Formula  Space group  System  Method  Remark  Result  expt.
Cu6SnSi  Pmm2  +2.4% uniaxial strain along [010]  GGA-PBE  -  average DOS within approximately ±0.2 eV of the Fermi level 0.242 states/eV per atom  -
Ag2 Ba1 Ge1 S4  I-42m  +3% (001) biaxial strain  PET-OMat-S+D3(BJ) (machine-learned potential)  -  V/N 23.7 Å^3/atom  unstrained Ag2 Ba1 Ge1 S4 (I-42m): volume = 23.36 Å³/atom (diffraction)
ordered Sc0.5Al0.5N  P3m1  -  LAK  -  m_h* (harmonic average over directions) 3.024 m_0  -
Pt1 Se1 Te1 Zn1  P4/mmm  uniaxial strain ∥ [110]: -1.2%  GGA-PBEsol  -  calculated band gap 0.00 eV  -
ScTiCu2  Pm  on the lattice of ScZrCu2  GGA-PBEsol  -  average nearest-neighbour interatomic distance 2.599 Å; ⟨d⟩ from the Ti site to its 7 NNs 2.722 Å  -
ordered Zr0.5Hf0.5O2  P-4m2  +2% (001) biaxial strain  GGA-PBE  -  strain perpendicular to the (001) plane -0.724 %  -
Ba1 S2 Sn1  P21/c  +3% biaxial (010) strain at constant perpendicular cell length  PET-OMat-S (machine-learned potential)  -  energy relative to the unstrained structure 12.22 meV per atom; mean in-plane stress (negative in compression) 1.892 GPa  -
germanium-II  -  -  GGA-PBEsol  -  V/N 18.3 Å^3/atom  Ge (Fd-3m): volume = 22.63 Å³/atom (298 K, diffraction)
Ru1 Si2  Fm-3m  -  AM05+SOC  -  average DOS within approximately ±0.2 eV of the Fermi level 0.754 states/eV per atom; Fermi-surface average of v_F 5.473 10⁵ m/s  -
Cr1 Fe1 P2  P-3m1  -  MACE-MPA-0 (machine-learned potential)  -  Hill shear modulus 60.73 GPa; E_VRH 160.2 GPa; single-crystal elastic constant C11 146.4 GPa; single-crystal elastic constant C12 117.5 GPa; single-crystal elastic constant C13 156.5 GPa; single-crystal elastic constant C33 342.9 GPa  -
Ga4PAsSb2  Cm  -1% biaxial strain in the (001) plane  GGA-PBE  -  longest P–neighbour distance in the first coordination sphere 2.458 Å; strain perpendicular to the (001) plane 0.692 %  -
Au1 Pd1 Sn8  C222  -  GGA-PBEsol  -  Hill shear modulus 22.87 GPa; E_VRH 61.44 GPa  -
cubic Ba2BiTaO6  Fm-3m  uniaxial strain ∥ [111]: +1%  AM05  -  energy relative to the unstrained structure 0.423 meV per atom; longitudinal stress in uniaxial tension (+) or compression (−) 0.888 GPa  -
GaAs  P63/mmc  -  MACE-MPA-0 (machine-learned potential)  -  Hill shear modulus 24.06 GPa; E_VRH 64.84 GPa; energy relative to zinc blende 322.8 meV per atom  GaAs (F-43m): shear modulus = 48.7 GPa; GaAs (zincblende, F-43m): Young's modulus = 120 GPa
As2 Be3 In1 P1  P-6m2  -  MACE-MPA-0 (machine-learned potential)  -  V/N 17.1 Å^3/atom  -
Cd7 S2 Se5  R3m  -  rev-vdW-DF2  -  calculated min. direct gap 0.382 eV  -
Ba2 Fe1 O6 Sn1  Fm-3m  -  GGA-PBE  -  formation energy -2.06 eV atom⁻¹  -
Nb1 Si8 Ti3  Cm  -  PET-MAD-S 1.6 (machine-learned potential)  -  K_0 133 GPa  -
CaSrSn2O6  P4/mmm  -  LDA  -  K_0 175 GPa  -
Ba2 O6 Sn1 Ti1  Amm2  uniaxial strain ∥ [001]: -2%  GLLB-SC  -  calculated min. direct gap 4.627 eV  -
Pd2Ni2GeSi3  Pm  -1.5% biaxial strain in the (001) plane  WC  -  average DOS within approximately ±0.2 eV of the Fermi level 0.304 states/eV per atom; energy relative to the unstrained structure 4.256 meV per atom; mean in-plane stress (negative in compression) -3.305 GPa  -
Ni3 O6 Se1  R3  -  SevenNet-0 (machine-learned potential)  not the ground state  Hill shear modulus 68.90 GPa; E_VRH 179.7 GPa; single-crystal elastic constant C11 264.5 GPa; single-crystal elastic constant C12 131.8 GPa; single-crystal elastic constant C13 92.02 GPa; single-crystal elastic constant C33 228.0 GPa  -
hafnium germanate (HfGeO4)  P4/mmm  in the unit cell of HfSnO4  r²SCAN  -  average nearest-neighbour interatomic distance 2.178 Å; ⟨d⟩ from the Ge site to its 8 NNs 2.171 Å  -
Cu1 Ni1  I41/amd  +1.5% (001) biaxial strain  WC  -  density of states at the Fermi level 1.038 states/eV per atom; Fermi-surface average of v_F 1.930 10⁵ m/s  -
Bi1 H6 K1 Mg1  P3m1  -  GGA-PBEsol  -  formation energy 0.11 eV atom⁻¹  -
Fe1 In1 O3  Pm-3m  -  r²SCAN  doubtful: it includes the strain energy of another functional's geometry  formation energy -1.21 eV atom⁻¹  -
Cd1 O2 Sn1  P4/nmm  -  LDA  -  formation energy -1.09 eV atom⁻¹  -
A15 trichromium silicide  -  -3.6% biaxial (111) strain at constant perpendicular cell length  LAK  -  average DOS within approximately ±0.2 eV of the Fermi level 0.597 states/eV per atom; energy relative to the unstrained structure 64.96 meV per atom; mean in-plane stress (negative in compression) -26.75 GPa  -
Au1 Cu1 O2  R-3m  -  GGA-PBEsol  -  average DOS within approximately ±0.2 eV of the Fermi level 0.499 states/eV per atom; Fermi-surface average of v_F 3.247 10⁵ m/s  -
Mo2 Nb2 W1  R-3m  -  r²SCAN  -  average DOS within approximately ±0.2 eV of the Fermi level 0.496 states/eV per atom  -
Mo1 O8 Ta1 V1  Cm  -1.5% (010) biaxial strain  GGA-PBEsol  -  lattice parameter a 19.64 Å; unit cell dimension b 3.771 Å; c-axis length 3.848 Å; mass per unit volume 5.312 g/cm3; average nearest-neighbour interatomic distance 1.791 Å; shortest center-to-vertex distance in the Ta coordination polyhedron 1.866 Å  -
Au1 Ir1 Ni2  Pmmm  -  MS2  doubtful  net magnetization 0.44 μB/atom  -